DFT results

| formula | space group | method | result | experimental value |
|---|---|---|---|---|
| NaLi2TlI4 | I-42m | r2SCAN+rVV10 | principal EFG component V_zz at the Na site -0.69 ×10²¹ V/m²; Na-site field-gradient asymmetry parameter 0.00; size of the Na NMR quadrupolar coupling C_Q 1.73 MHz; highest NQR transition frequency for Na 0.866 MHz; principal EFG component V_zz at the Li site 0.039 ×10²¹ V/m²; Li-site field-gradient asymmetry parameter 0.00 | - |
| Mg3SiO4F2 | Pnma | r2SCAN | atomic volume 10.5 Å³ per atom | volume 10.38 Å³/atom (296 K, diffraction) |
| Y₂NiPdO₆ | #14 | r2SCAN+U | atomic volume 11.3 Å³ per atom | - |
| Mg₃Pd₄In | #139 | r2SCAN | C_abs/V of a small sphere in water (400–700 nm) 37 μm²/μm³; C_abs/V of a small sphere in water (700–1350 nm) 2.3 μm²/μm³ | - |
| C₁₀H₁₂CdN₂O₈S₂ | #14 | HSE06 | calculated smallest direct gap 5.35 eV; calculated SOC-corrected band gap 5.28 eV | - |
| Er₇Ni₂Te₂ | #44 | r2SCAN | NN Er–Ni separation 2.75 Å; NN Er–Te separation 3.10 Å | - |
| MnAu₃ | #123 | r2SCAN | ρ × λ (worst axis) 13.9 ×10⁻¹⁶ Ω m² | - |
| Y₂NiIrZn | #44 | r2SCAN | real permittivity ε′ at 633 nm 1.5; imaginary part of the dielectric constant at a wavelength of 633 nm 16 | - |
| TiRh₈Sn₂ | #71 | r2SCAN | Drude plasma energy ħΩ_p 3.12 eV; rms electron group velocity at E_F 3.46 ×10⁵ m/s; ρ_0 × λ 19.5 ×10⁻¹⁶ Ω m²; min. plasma freq. 2.54 eV; ħω_p (max) 3.64 eV; resistivity × MFP along the best axis 15.4 ×10⁻¹⁶ Ω m² | - |
| ZnInGa6 | P4/mmm | r2SCAN | density of states at the Fermi energy 0.35 per eV per atom | - |
| GaHfCl₅ | #15 | r2SCAN+rVV10 | formation energy -1.72 eV atom⁻¹ | - |
| Hf₄MnCo₃ | #47 | r2SCAN | absolute value of the spin moment μ_S at the Hf site (SOC included) 0.16 μ_B; net spin magnetisation including spin-orbit coupling 2.32 μB per formula unit | - |
| La₂MgCo | #12 | r2SCAN | ε_2 at 3 eV excluding the intraband (Drude) term 11; ε_2 at 5 eV excluding the intraband (Drude) term 4.9 | - |
| WPt₆Cu₅ | #65 | r2SCAN | formation energy -0.21 eV atom⁻¹ | - |
| Cs₂CdCrBr₆ | #139 | r2SCAN+U+rVV10 | electron DOS mass m_de 0.56 m_0; conduction band effective density of states N_c at 300 K 1e+19 per cm³; E(next same-spin CB) − E(lowest CB) 2.77 eV; spin splitting between the conduction band edges 0.94 eV; hole eff. mass 1.5 m_0; density of states effective mass of holes 1.5 m_0 | - |
| Y₂Zn₁₆Ga | #160 | r2SCAN | reflectivity at 450 nm 69 %; reflectivity at 550 nm 62 %; reflectivity at 633 nm 60 %; reflectivity at 650 nm 60 % | - |
| RbGeCl₂F | #11 | r2SCAN+rVV10 shifted to the HSE06 gap | photon energy hν at the 1 per micron onset of direct absorption 5.31 eV; calculated absorption onset relative to the band gap 0.02 eV; photon energy hν at the 10 per micron onset of direct absorption 5.46 eV; α_dir(589 nm) 0.00 per μm; maximum theoretical PV efficiency for a 0.5-micrometer-thick absorber (direct absorption only) 0.0 % | - |
| Ca₂MgS₃ | #164 | r2SCAN | m_n* parallel to the (001) plane 0.45 m_0; c-axis electron effective mass 0.50 m_0 | - |
| Y₃SeBr₄Cl₃ | #156 | r2SCAN+rVV10 | band center ε_3p − E_VBM of occupied Cl states -2.24 eV | - |
| In₃NpF₇ | #8 | r2SCAN+U | saturation magnetization 0.15 T | - |
| Zr4SiTe2 | I4/mcm | r2SCAN | Drude plasma energy ħΩ_p 1.80 eV; rms electron group velocity at E_F 2.13 ×10⁵ m/s; ρ_0 × λ 36.3 ×10⁻¹⁶ Ω m²; min. plasma freq. 1.41 eV; ħω_p (max) 2.41 eV; resistivity × MFP along the best axis 22.4 ×10⁻¹⁶ Ω m² | - |
| RbInS₂ | #15 | r2SCAN+rVV10 | 4p orbital population per Rb atom (occupied states) 6.0; band center ε_4p − E_VBM of occupied Rb states -9.81 eV; 5s orbital population per In atom (occupied states) 0.9; band center ε_5s − E_VBM of occupied In states -5.68 eV; 5p orbital population per In atom (occupied states) 1.6; 3p orbital population per S atom (occupied states) 4.9 | - |
| Rb2IrBrCl5 | I4mm | r2SCAN+rVV10 | Ir magnetic moment 0.51 μ_B; Br magnetic moment 0.06 μ_B | - |
| C₁₂H₈CuN₁₀ | #14 | HSE06 | max abs(m) in Cu atomic spheres 0.76 μ_B | - |